Simulation summary

1. Pb2LaNbO6 in C2/m: AM05 atomic volume 15.5 A^3/atom
2. ZrPt₃Se₈ (zirconium platinum selenide) in P2/m, 2 GPa: PBE+D3(BJ) atomic volume 20.5 A^3/atom
3. ordered VSn₀.₅Ge₀.₅ in Pmmm, 12 GPa: PET-OMat-S (machine-learned potential) atomic volume 15.1 A^3/atom
4. Heusler Co₂FeIn in Fm-3m: DFT (PBE) atomic volume 13.3 A^3/atom [measured: volume 11.67 Å³/atom (diffraction)]
5. Sr₂MnCoO₆ (strontium manganese cobalt oxide) in P4/mmm: PET-OMat-S (machine-learned potential) atomic volume 11.6 A^3/atom
6. cubic perovskite potassium lead tribromide in Pm-3m: DFT-LDA me* 0.18 mₑ
7. PtSi in F-43m, at 12 GPa: r2SCAN meta-GGA near-Fermi-level density of states (DOS, window half-width ≈ 0.2 eV) 0.371 states/eV per atom, Fermi velocity averaged over the Fermi surface 10.19 10⁵ m/s, H − H(Pnma) 576.0 meV atom⁻¹
8. Cu in Fm-3m: MACE-MPA-0 (machine-learned potential) Hill-averaged shear modulus GH 45.75 GPa, VRH Young's modulus 122.9 GPa, elastic modulus C11 157.6 GPa, elastic modulus C12 117.4 GPa, elastic modulus C44 78.57 GPa, Hill-averaged Poisson ratio 0.343 [measured: shear modulus 48.3 GPa (fcc), Young's modulus 117 GPa (fcc), C11 170 GPa (fcc, single crystal, listed beside 0 K calculations), C12 121.4 GPa (cubic, single crystal, 298 K), C44 75 GPa (cubic, single crystal, 298 K), Poisson's ratio 0.33 (fcc, approximate)]
9. intermetallic Ni₄Hg₃Sn₃ in P2/m, biaxial ε∥ = -1.5%, (001) plane: DFT-LDA calculated band gap 0.00 eV
10. scheelite SrWO4 in I41/a: r2SCAN meta-GGA atomic volume 14.7 A^3/atom
11. rutile hafnium(IV) oxide: SevenNet-l3i5 (machine-learned potential) atomic volume 12.7 A^3/atom [measured: HfO2 (P21/c): volume 11.53 Å³/atom (diffraction)]
12. kyawthuite (bismuth antimonate) in C2/c: DFT (PBEsol) atomic volume 13.1 A^3/atom [measured: volume 12.86 Å³/atom (293 K, diffraction)]
13. TiGa3O6 in R3: DFT (PBE) near-Fermi-level density of states (DOS, window half-width ≈ 0.2 eV) 0.405 states/eV per atom, spin polarization around the Fermi energy 93.97 %, maximum spin magnetic moment on a single atom 0.746 Bohr magnetons
14. Ca₂ZrPtO₆ (calcium zirconium platinum oxide) in C2/m: DFT (PBEsol) density 6.447 g/cm^3, mean nearest-neighbour distance 2.100 angstrom, cell length a 10.02 angstrom, b lattice parameter 3.150 angstrom, c 7.546 angstrom, conventional unit-cell parameter β 90.10 °
15. LaNiHgSi in Cmmm: DFT (PBEsol) near-Fermi-level density of states (DOS, window half-width ≈ 0.2 eV) 0.685 states/eV per atom
16. BiO₆SbSr in P312, 15 GPa: DFT (PBEsol) cell length a 5.353 angstrom, c 4.815 angstrom, density 7.147 g/cm^3, mean nearest-neighbour distance 2.033 angstrom, shortest Bi–X distance (X in the first shell) 2.076 angstrom, largest Bi–ligand distance in the first coordination shell 2.076 angstrom
17. K₂Fe₂₁C₆ (potassium iron carbide) in Fm-3m: DFT (PBE) cell length a 10.74 angstrom
18. MgZn₂HgSe₄ (magnesium zinc mercury selenide) in Pmm2, biaxial ε∥ = -1%, (001) plane: DFT (PBE) largest Mg–ligand distance in the first coordination shell 2.583 angstrom, perpendicular strain ε⊥ along the (001) normal 1.210 %
19. BaSrZr₂O₆ (barium strontium zirconium oxide) in P4/mmm, +3.6% shear, axes [100] and [001]: rigid-ion Morse (force field) E_strain 4.479 meV atom⁻¹, shear stress 2.737 GPa
20. YSc₂InN₄ (yttrium scandium indium nitride) in Cm, +0.5% [100] uniaxial strain: DFT (PBEsol) largest Sc–ligand distance in the first coordination shell 2.376 angstrom, average strain perpendicular to the loading direction -0.102 %
21. Ho3Co3As2P in I41md: DFT (PBE) formation enthalpy -0.93 eV per atom
22. CdMg₃S₂Se₂ in P3m1: PET-OMAD-S (machine-learned potential) atomic volume 24.8 A^3/atom
23. ordered AlP₀.₅As₀.₅ in R3m, biaxial ε∥ = +1%, (0001) plane: DFT (PBEsol) εs 11.1
24. CdZnSn4O10 in Amm2: HSE06@PBE calculated band gap 2.36 eV
25. lithium metaborate in P2₁/c, -2.25% [001] uniaxial strain: PBE+D3(BJ) me* 0.63 mₑ
26. ThRu2 in Fd-3m, -1% biaxial strain in the (001) plane: CHGNet 0.3.0 (machine-learned potential) (remark: without LO-TO splitting) highest optical phonon frequency at Γ 40 cm⁻¹
27. InBBi2 in R3m: DFT (PBEsol) (remark: doubtful) near-Fermi-level density of states (DOS, window half-width ≈ 0.2 eV) 0.502 states/eV per atom
28. zinc germanium dinitride in P-6m2: PBE+D3(BJ) lowest Γ-point phonon frequency excluding acoustic modes (imaginary reported as negative) -221.8 cm⁻¹
29. Al₄AsP₂Sb in Pmm2, +3% [001] uniaxial strain: GFN1-xTB (tight binding) E_strain 3.625 meV atom⁻¹, longitudinal stress in uniaxial tension (+) or compression (−) 1.815 GPa
30. Ge₃Ni₃RuSi in Pm: MACE-MPA-0 (machine-learned potential) formation enthalpy -0.35 eV per atom
31. Ge₂NbSi₂Ti in F222: DFT (PBE) near-Fermi-level density of states (DOS, window half-width ≈ 0.2 eV) 0.288 states/eV per atom
32. InHgO (indium mercury oxide) in P4/mmm: DFT (PBEsol) density 9.713 g/cm^3, mean nearest-neighbour distance 2.420 angstrom, cell length a 3.413 angstrom, c 4.865 angstrom, average nearest-neighbor distance at the 4-coordinate Hg site 2.413 angstrom